Calculated properties

Crystal & Symmetry & Case & Method & Remark & Magnetic moment per atom [μ_B/atom] & lab value \\
\hline
orthorhombic FeVZnO$_{4}$ & Cmcm & - & r²SCAN & - & 0.7 & - \\
tetragonal CoCaRb$_{2}$F$_{6}$ & P4/mmm & - & r²SCAN & - & 0.0 & - \\
tetragonal WNiPb$_{2}$O$_{6}$ & I4/m & - & mBJ & - & 0.2 & - \\
cubic VSrO$_{3}$ & Pm-3m & +0.5% biaxial strain in the (111) plane & PW91 & - & 0.0 & - \\
Fe4Co & Fmmm & - & GGA-PBEsol & - & 2.2 & - \\
Fe3C2Ge & P63/mmc & on the lattice of Ti3C2Ge & GGA-PBEsol & - & 0.5 & - \\
orthorhombic Fe$_{4}$V & Fmmm & - & r²SCAN+rVV10 & doubtful & 1.7 & - \\
tetragonal Mn$_{3}$Si & I4/mmm & on the lattice of Mn3Ga & LDA & - & 0.2 & - \\
LiAsCr4O8 & Imm2 & - & r²SCAN & - & 0.0 & - \\
orthorhombic VCrCs$_{2}$F$_{10}$ & Pmc2$_{1}$ & - & PBE+U & - & 0.0 & - \\
monoclinic CrCdTe$_{2}$ & Cm & - & GGA-PBEsol & not the ground state & 0.0 & - \\
rhombohedral MnPSe$_{3}$ & R-3 & at 8 GPa & LDA+SOC & - & 0.0 & - \\
tetragonal Pt$_{5}$CoFe$_{2}$ & P4/mmm & on the lattice of Fe2CoNi5 & GGA-PBEsol & - & 0.9 & - \\
monoclinic RhMnCa$_{3}$O$_{6}$ & C2/c & - & r²SCAN & - & 0.0 & - \\
D03 Fe$_{3}$Ge & - & - & GGA-PBE & - & 1.4 & saturation moment per atom 1.323 μB (saturation magnetisation) \\
NaVO2 & R-3m & - & LDA & not the ground state & 0.5 & - \\